Calculated properties

Within PBE0@PBE, magnesium indium selenide [Fd$\bar{3}$m] is found to have a computed bandgap energy of 2.42 eV.

Within LAK, Heusler MnCo2Si [Fm-3m] is found to have a total magnetic moment per atom of 1.25 μB per atom. As measured, it has a saturation moment per atom of 1.225 μB.

Within PBEsol, Ba2LaRuO6 [P-1] is found to have a V/N of 15.3 Å^3/atom. When it is measured, the volume is 15.59 Å³/atom (diffraction).

Within rev-vdW-DF2, HfZrTiN$_{3}$ [Imm2] (+1.5% biaxial strain in the (001) plane, other dimensions held) is found to have a computed bandgap energy of 0.00 eV.

Within GW (G0W0@PBEsol), TlBiS2 [R-3m] is found to have a computed lowest direct band-gap energy E$_{dir}$ of 0.821 eV. In experiments on it, the band gap is 0.4 eV.

Within PBEsol, InCu7O4 [C2/m] (+2.25% biaxial strain in the (001) plane) is found to have a lowest optical phonon frequency at Γ (imaginary shown as negative) of 32.52 cm^-1.

tin [P4/nmm] (+2% uniaxial strain along [001]) was studied in WC, where its N(E) within ~0.4 eV of E$_{F}$ equals 0.515 states/eV per atom.

SrSnO3 [Imma] (+1.5% biaxial strain in the (001) plane) was studied in PBE+D3(BJ), where its E$_{strain}$ equals 4.635 meV per atom and its half-trace of the in-plane stress tensor (compression negative) equals 3.488 GPa.

Mo$_{6}$LiS$_{8}$ [R$\bar{3}$] was studied in GFN1-xTB (tight binding), where its V/N equals 18.1 Å^3/atom.

Within r2SCAN, W2NbCrN4 [P3m1] (-2% biaxial strain in the (0001) plane) is found to have a lattice parameter a of 2.784 Å, a length of lattice vector c of 22.69 Å, a D$_{calc}$ of 12.41 g cm⁻³, a mean nearest-neighbour distance of 2.111 Å, a minimum distance from W to its nearest neighbors of 2.098 Å and a longest W bond length in the first coordination shell of 2.247 Å.

Within PET-OMat-S (machine-learned potential), ScAg$_{2}$ [I4/mmm] (+1.5% uniaxial strain along [110]) is found to have a V/N of 19.2 Å^3/atom.

MgAl [P2/m] (+1% uniaxial strain along [001]) was studied in PBE, where its N(E) within ~0.2 eV of E$_{F}$ equals 0.453 states/eV per atom.

Within PBEsol, IrCuAl [Fmmm] is found to have a V/N of 13.6 Å^3/atom.

VSnS$_{4}$ [P$\bar{3}$m1] (-2% uniaxial strain along [1-100]) was studied in LDA, where its V/N equals 18.6 Å^3/atom.

indium monotelluride [Fm$\bar{3}$m] (at 4 GPa) was studied in LDA, where its N(E) within ~0.2 eV of E$_{F}$ equals 0.388 states/eV per atom.

Within r2SCAN, CaFeF5 [P21/c] is found to have a total magnetic moment per atom of 0.00 μB per atom.

Within r2SCAN, L12 PtCu$_{3}$ (on the lattice of PtNi3) is found to have a computed bandgap energy of 0.00 eV. In experiments on unstrained PtCu3 (ordered L1_2, Pm-3m), the band gap is 0 eV (metallic, no gap).

Within SevenNet-0 (machine-learned potential), Hg6Se5Te [P3m1] (on the lattice of Cd6Se5Te) is found to have a modulus of rigidity (Hill average) of 6.49 GPa, a VRH-averaged elastic modulus E of 18.60 GPa, an elastic constant C$_{11}$ of 53.92 GPa, an elastic constant C$_{12}$ of 44.27 GPa, an elastic constant C$_{13}$ of 38.65 GPa and an elastic constant C$_{33}$ of 65.09 GPa.

Within PBEsol, a free-standing 2D crystal of BiSbSeTe$_{2}$ (+1% biaxial strain in its plane) is found to have a lowest optical phonon frequency at Γ (imaginary shown as negative) of 43.01 cm^-1.

Within SevenNet-l3i5 (machine-learned potential), AlB2As3 [P3m1] is found to have an elastic constant C$_{44}$ of 30.66 GPa, a Voigt-Reuss-Hill Poisson ratio ν$_{VRH}$ of 0.263, a theoretical Vickers hardness (H$_{v}$, empirical model) of 5.953 GPa, a longitudinal wave velocity of the polycrystalline aggregate of 5.154 km/s, a speed of sound (shear waves, polycrystal) of 2.923 km/s and a Debye temperature (elastic) of 380.9 K.

ScGaAl$_{2}$N$_{4}$ [Cm] was studied in PBEsol, where its electron band mass equals 0.29 m₀.

Ga$_{3}$AlN$_{3}$Sb [P3m1] (+1% biaxial strain in the (0001) plane) was studied in rev-vdW-DF2, where its E$_{strain}$ equals 2.706 meV per atom and its half-trace of the in-plane stress tensor (compression negative) equals 2.861 GPa.

Al$_{3}$AsSb$_{2}$ [P3m1] was studied in PBE0@PBE, where its computed bandgap energy equals 1.73 eV.

Within r2SCAN, indium fluoride [R$\bar{3}$c] (at 15 GPa) is found to have a computed lowest direct band-gap energy E$_{dir}$ of 5.255 eV. Experimentally, InF3 (R-3c) at ambient pressure has a band gap of 8.2 eV.